Computed values

Zr3SiO8 (space group Immm, No. 71) by HSE06@PBE → computed band gap 4.42 eV
bridgmanite (MgSiO3) (space group Pnma, No. 62), at a pressure of 2.5 GPa by DFT (PBEsol) → enthalpy relative to the Cm structure -219.4 meV/atom
NbGa3 (space group I4/mmm), at 10 GPa by DFT (PBE) → volume 15.0 Å³ per atom [measured: NbGa3 (I4/mmm) at ambient pressure: volume = 15.65 Å³/atom (293 K, diffraction)]
GaIn3N4 (space group Cm, No. 8), under biaxial strain of +2.4% in the (001) plane by CHGNet 0.3.0 (machine-learned potential) → volume 15.2 Å³ per atom
Co5Ni4Mn (space group P3m1, No. 156), -3% [1-100] uniaxial strain by DFT (PBEsol) → mean transverse strain 0.946 %
Pt2ZnCoO4 (space group P2/m) by MACE-MPA-0 (machine-learned potential) → shear modulus (Hill average) 57.22 GPa, Young's modulus (Hill average) 151.4 GPa
W2Se3S (space group Cm, No. 8), +2.4% (001) biaxial strain, out-of-plane dimension fixed by rev-vdW-DF2 → energy relative to the unstrained cell 15.61 meV/atom, mean in-plane stress, positive in tension 5.282 GPa
PbSi2Ge3 (space group I-4m2, No. 119) by r2SCAN meta-GGA (remark: without LO-TO splitting) → highest zone-center phonon frequency 379 cm⁻¹
TiZrS4 (space group R-3m, No. 166) by MACE-MPA-0 (machine-learned potential) → volume 17.3 Å³ per atom
Fe4CoPtNi4 (space group Pm) by r2SCAN meta-GGA → net magnetic moment 1.65 μB per atom
WMo3N4 (space group Imm2), -1.2% uniaxial strain along [001] by PET-MAD-S 1.6 (machine-learned potential) → volume 10.0 Å³ per atom
Al3FeCo2O8 (space group R-3m, No. 166) by r2SCAN meta-GGA → largest spin moment on one atom 4.090 μB
Pb3SSe2 (space group Immm, No. 71) by PET-MAD-S 1.6 (machine-learned potential) → volume 28.6 Å³ per atom
LiKTe (space group P4/nmm, No. 129), +3% (001) biaxial strain, out-of-plane dimension fixed by DFT (PBEsol) → computed band gap 2.31 eV
InS (space group P63mc, No. 186) by DFT (PBEsol) (remark: doubtful) → density of states within about 0.2 eV of the Fermi level 0.374 states/eV per atom
A15 Ta3Ge (space group Pm-3n, No. 223) by DFT (PBE) → volume 17.3 Å³ per atom
TaYCaBaO6 (space group F-43m, No. 216) by DFT (PBE) → mean electron effective mass 0.60 electron masses
GaIn3P2As2 (space group Cm, No. 8), -1% [010] uniaxial strain by r2SCAN meta-GGA → energy relative to the unstrained cell 0.782 meV/atom, uniaxial stress, positive in tension -0.957 GPa
Ta (space group Im-3m), +1.5% biaxial strain in the (001) plane by SCAN → density of states within about 0.2 eV of the Fermi level 1.323 states/eV per atom, mean Fermi velocity 6.112 10⁵ m/s
CsCl-type MnNi by DFT (PBE) → density of states within about 0.2 eV of the Fermi level 0.744 states/eV per atom, mean Fermi velocity 3.611 10⁵ m/s, spin polarisation near the Fermi level -58.36 %, largest spin moment on one atom 3.463 μB
Mg3CdS4 (space group P-43m) by DFT (PBE) → density 2.740 g/cm³, mean distance to the nearest neighbour 2.478 Å, lattice constant a 5.749 Å, mean distance from the S site to its 4 nearest neighbours 2.490 Å
Sn2Y3Ca3 (space group Pmmm, No. 47) by PET-OMat-S (machine-learned potential) → volume 29.9 Å³ per atom
SnGeSe2 (space group Cm, No. 8) by DFT-LDA → mean distance from the Se site to its 6 nearest neighbours 2.863 Å
SnSiGe2O8 (space group P-1, No. 2), under biaxial strain of +1% in the (001) plane by rigid-ion Morse (force field) → volume 9.8 Å³ per atom
BeTe3 (space group P-421m, No. 113) by DFT (PBE) → volume 31.8 Å³ per atom
TaZrC2 (space group R-3m, No. 166) by optB88-vdW → computed band gap 0.00 eV
kesterite SnZnCu2Se4 (space group I-4, No. 82), under biaxial strain of -1.5% in the (001) plane by DFT (PBEsol) → energy relative to the unstrained cell 2.452 meV/atom
Pd5CoFe4 (space group P4/mmm, No. 123) by PET-OMat-S (machine-learned potential) → lowest optical phonon at the zone centre (negative if imaginary) 52.34 cm⁻¹
Al5P2As3 (space group Imm2, No. 44) by r2SCAN meta-GGA (remark: doubtful) → mean electron effective mass 0.32 electron masses
L21 Ru2MnSi, under biaxial strain of +1.5% in the (001) plane by r2SCAN meta-GGA → density of states within about 0.2 eV of the Fermi level 0.535 states/eV per atom, mean Fermi velocity 3.785 10⁵ m/s, spin polarisation near the Fermi level 87.48 %, largest spin moment on one atom 3.404 μB
ZnCuLi6 (space group P-6m2, No. 187) by DFT (PBEsol) → volume 15.4 Å³ per atom
Mn2LiAgO4 (space group Pmm2, No. 25), at the lattice parameters of NaLiMn2O4 by DFT (PBE) → net magnetic moment 1.00 μB per atom